| crystal | symmetry | system | method | remark | result | experiment |
|---|---|---|---|---|---|---|
| Ru<sub>2</sub>O<sub>2</sub>BrF<sub>3</sub> | No. 5 | - | r2SCAN+rVV10 | - | average nearest-neighbor distance at the 2-coordinate F site 2.054 Å | - |
| Pb<sub>2</sub>SnS<sub>3</sub> | No. 59 | +1% biaxial strain in the (001) plane, other dimensions held | GW (G0W0 from r2SCAN) | - | calculated bandgap 1.25 eV | - |
| In<sub>7</sub>GaSe<sub>4</sub>S<sub>4</sub> | No. 156 | at 0.5 GPa | rev-vdW-DF2 | - | harmonic mean of the directional hole effective masses 0.174 m_e | - |
| Y6WSe12 | R-3 | - | r2SCAN meta-GGA | - | V/N 26.6 Å³/atom | - |
| KRbCd<sub>2</sub>Rh<sub>2</sub>Cl<sub>12</sub> | No. 5 | - | GGA-PBEsol | doubtful | harmonic mean of the directional hole effective masses 3.213 m_e | - |
| Cu9In2Ge | I4/mmm | I4/mmm order with 67% unlike pairs | PET-OMat-S (machine-learned potential) | - | VRH shear modulus G 30.76 GPa; isotropic Young's modulus in the Voigt–Reuss–Hill (VRH) scheme 84.48 GPa; ω<sub>max</sub>(Γ) of the simulation cell 226.4 cm⁻¹; E − E(P4/mmm ordering) 11.28 meV per atom; polycrystalline Poisson's ratio ν (Hill average) 0.373; longitudinal acoustic velocity (polycrystalline average) 4.168 km/s | - |
| TaNbWMo | No. 129 | - | r2SCAN meta-GGA | - | V/N 16.7 Å³/atom | - |
| CoNiCu6 | Cmmm | - | GGA-PBEsol | - | mean density of states in a window of roughly ±0.2 eV centred on E<sub>F</sub> 0.608 states/eV per atom; spin polarization around the Fermi energy -30.16 %; largest local spin magnetic moment μ<sub>spin</sub> 1.583 μ_B | - |
| CrRh3 | Pm-3m | - | r2SCAN+SOC | - | calculated bandgap 0.00 eV | - |
| MoFe<sub>2</sub>Pt<sub>3</sub> | No. 123 | -0.8% biaxial strain in the (001) plane | GGA-PBEsol | - | V/N 13.8 Å³/atom | - |
| K<sub>5</sub>AgO<sub>2</sub>Se | No. 123 | - | mBJ | - | electron effective mass 0.78 m_e | - |
| C<sub>2</sub>H<sub>2</sub>N<sub>2</sub>O | No. 62 | at 4 GPa | evGW0@r2SCAN | - | calculated bandgap 7.09 eV | - |
| WFe2AuN | P4/mmm | on the lattice of CrFe2AuN | GGA-PBEsol | - | mean nearest-neighbour distance 2.073 Å; average nearest-neighbor distance at the 2-coordinate W site 1.902 Å | - |
| NiCo3Si8 | Cmmm | -0.8% biaxial strain in the (001) plane | r2SCAN meta-GGA | - | unit-cell edge length a 7.474 Å; unit cell dimension b 10.56 Å; lattice parameter c 3.784 Å; density 5.117 g/cm3; mean nearest-neighbour distance 2.284 Å; d<sub>min</sub>(Co–first shell) 2.277 Å | - |
| CH4N2Se | P-421m | - | r2SCAN+D3(BJ) | - | V/N 13.6 Å³/atom | - |
| CI<sub>4</sub> | No. 121 | -0.8% uniaxial strain along [110] | HSE06+D3 | - | unit-cell edge length a 6.426 Å; lattice parameter c 9.801 Å; density 4.264 g/cm3; mean nearest-neighbour distance 2.151 Å; d<sub>min</sub>(I–first shell) 2.151 Å; largest I–ligand distance in the first coordination shell 2.151 Å | unstrained CI4 (I-42m): a = 6.42, c = 9.576 Å (298 K, neutron powder diffraction); unstrained CI4 (cubic, P-43m): density 4.32 g/cm³ |